DFT results

hybrid DFT (HSE06) run on FeSi-type RuSi [P2₁3], -3% biaxial strain in the (111) plane (remark: doubtful) finished: calculated min. direct gap = 0.618 eV [experiment: unstrained RuSi (P213): band gap = 0.26 eV (electrical transport)]
hybrid DFT (HSE06) run on AlGaN₂ [R3̄m] finished: calculated min. direct gap = 4.246 eV
r²SCAN+D3(BJ) run on HfZrS₄ [P2/m], -3% uniaxial strain along [010] finished: calculated min. direct gap = 1.044 eV
M06 run on Li₂HgBr₄ [I4̄2m], at 0.5 GPa finished: calculated min. direct gap = 4.254 eV
hybrid DFT (HSE06) run on AgBS₂ [I4̄2d], -3% biaxial strain in the (001) plane, other dimensions held finished: calculated min. direct gap = 2.970 eV
DD-r²SCANH run on LiAg2SbS4 [I-4], +1% uniaxial strain along [110] finished: calculated min. direct gap = 2.298 eV
SCAN0 run on YSc2InN4 [Pmm2], +2% biaxial strain in the (010) plane finished: calculated min. direct gap = 2.736 eV
r²SCAN+D3(BJ)-ATM+SOC run on Cu₂SnCl₆ [R3], -1.5% biaxial strain in the (0001) plane finished: calculated min. direct gap = 0.960 eV
HSE06+D3(BJ) run on 2H-WS₂ [P6₃/mmc], +2% biaxial strain in the (0001) plane finished: calculated min. direct gap = 1.959 eV [experiment: unstrained WS2 (P63/mmc): smallest direct gap = 1.98 eV (300 K, A exciton transition energy, exciton binding not added)]
HISS run on CdHg₃Te₄ [R3m] finished: calculated min. direct gap = 0.548 eV
HISS run on In4Sb3P [Cm] finished: calculated min. direct gap = 0.391 eV
DD-RSH-CAM run on Mg₃V₂O₈ [Cmce], +1% biaxial strain in the (001) plane finished: calculated min. direct gap = 6.965 eV [experiment: unstrained Mg3V2O8 (Cmce): optical gap = 3.85 eV (fundamental absorption boundary, optical absorption)]